Computed values

revPBE+D3 predicts that chalcopyrite AGSe (I-42d, tetragonal) has an a-axis lattice constant of 5.982 Å and a c lattice constant of 10.872 Å. Measurements on it find a = 5.988, c = 10.88 Å.

DFT-PBE predicts that Y5Pb3 (P63/mcm) has an a-axis lattice constant of 9.071 Å and a c lattice constant of 6.658 Å.